First-principles data

| compound | symmetry | case | functional | remark | result | experiment |
|---|---|---|---|---|---|---|
| MnCoPt | I4mm | - | DFT (PBEsol) | - | largest spin moment on one atom 2.860 μB | - |
| VBi6P4 (vanadium bismuth phosphide) | #186 | - | DFT (PBE) | - | largest spin moment on one atom 0.000 μB | - |
| Cr9FeSi6 (chromium iron silicide) | #87 | - | DFT (PBE) | - | largest spin moment on one atom 1.260 μB | - |
| BaEu3I8 | I4/mmm | - | PBE+U | - | largest spin moment on one atom 6.750 μB | - |
| NaMnZrF7 (sodium manganese zirconium fluoride) | #63 | - | r2SCAN meta-GGA | - | largest spin moment on one atom 4.640 μB | - |
| rubidium cobalt fluoride | #221 | - | DFT (PBE) | - | largest spin moment on one atom 2.576 μB | RbCoF3 (phase not stated): ordered moment = 3 μB (for Co, 4.2 K) |
| Ba3Fe2Si4O14 | #5 | - | PBE+U | - | largest spin moment on one atom 4.280 μB | - |
| Sc2FeSe4 (scandium iron selenide) | #227 | - | DFT-LDA | - | largest spin moment on one atom 3.466 μB | - |
| SbFeO3 | R3c | - | r2SCAN meta-GGA | - | largest spin moment on one atom 3.964 μB | - |
| Pb2Mn3O8 (lead manganese oxide) | #166 | - | PBE+U | - | largest spin moment on one atom 3.210 μB | - |
| GdZnTl intermetallic | #194 | (0001) biaxial strain, ε = -0.8% | PBE+U | - | largest spin moment on one atom 7.238 μB | - |
| Na5CoSO2 | #123 | (001) biaxial strain, ε = -1% | PBE+U | - | largest spin moment on one atom 1.925 μB | - |
| VSnS4 (vanadium tin sulfide) | #156 | - | HSE06 hybrid DFT | - | largest spin moment on one atom 1.343 μB | - |
| SrVB3O7 | #67 | - | r2SCAN meta-GGA | - | largest spin moment on one atom 1.860 μB | - |
| manganese telluride | #225 | - | HSE06 hybrid DFT | not the ground state | largest spin moment on one atom 4.484 μB | MnTe (NiAs type, P63/mmc): ordered moment = 5 μB (for Mn) |
| Rb3MnF6 (rubidium manganese fluoride) | #139 | - | PBE+U | - | largest spin moment on one atom 3.775 μB | - |
| CrAsS4 | - | 2D form | SCAN | not the ground state | largest spin moment on one atom 2.909 μB | - |
| VReO3F2 | Cmcm | - | PBE+U | - | largest spin moment on one atom 2.520 μB | - |
| VAl3O6 (vanadium aluminum oxide) | #146 | - | mBJ | - | largest spin moment on one atom 1.759 μB | - |
| YTiAl2O6 (yttrium titanium aluminum oxide) | #121 | in the YLuAl2O6 lattice | r2SCAN meta-GGA | - | largest spin moment on one atom 0.765 μB | - |
| Fe2Co4InAl intermetallic | #166 | (0001) biaxial strain, ε = +1.2% | DFT (PBEsol) | - | largest spin moment on one atom 2.752 μB; energy relative to the unstrained cell 3.881 meV/atom; mean in-plane stress, positive in tension 4.479 GPa | - |
| Na5MnO4 | Pmn21 | spins ferromagnetic | TPSS | - | largest spin moment on one atom 3.037 μB | - |
| TiVO4 (titanium vanadium oxide) | #7 | under uniaxial strain of +1.5% in the [001] direction, other dimensions fixed | LDA+U | - | largest spin moment on one atom 1.015 μB | - |
| NaLiMnF4 | P4122 | - | r2SCAN meta-GGA | - | largest spin moment on one atom 4.610 μB | - |
| La2Ni2In intermetallic | #55 | - | DFT (PBE) | - | largest spin moment on one atom 0.000 μB | - |
| SrLiFeO3 (strontium lithium iron oxide) | #10 | - | r2SCAN meta-GGA | - | largest spin moment on one atom 2.692 μB | - |
| Cd2MnZnS4 (cadmium manganese zinc sulfide) | #8 | - | PBEsol+U | - | largest spin moment on one atom 4.264 μB | - |
| monoclinic copper(II) fluoride | - | under uniaxial strain of -4.5% in the [001] direction, other dimensions fixed | r2SCAN meta-GGA | not the ground state | largest spin moment on one atom 0.787 μB | CuF2 (P21/c): ordered moment = 0.75 μB (for Cu, at 1.9 K, by neutron diffraction, on a powder) |
| NaCr4Co3O12 (sodium chromium cobalt oxide) | #204 | - | r2SCAN meta-GGA | - | largest spin moment on one atom 2.600 μB | - |
| rhombohedral BiFeO3 | R3c | +3% uniaxial strain along [0001], other dimensions held | rSCAN | not the ground state | largest spin moment on one atom 4.116 μB; energy relative to the unstrained cell 4.288 meV/atom; uniaxial stress, positive in tension 3.843 GPa | BiFeO3 (R3c): ordered moment = 3.9 μB (for Fe, give or take 0.2, including the spin that spreads onto neighbouring oxygen, at 5 K, by inelastic neutron scattering, on a single crystal) |
| CrPS4 | C2/m | -0.75% biaxial strain in the (001) plane | DFT-LDA | - | largest spin moment on one atom 3.012 μB; energy relative to the unstrained cell 0.914 meV/atom; mean in-plane stress, positive in tension -1.055 GPa | unstrained CrPS4 (C2/m): ordered moment = 2.8 μB (for Cr, 3 K, neutron powder diffraction) |
| CFTS | #42 | under uniaxial strain of +1.5% in the [100] direction, other dimensions fixed | PBE0 | - | largest spin moment on one atom 3.428 μB | - |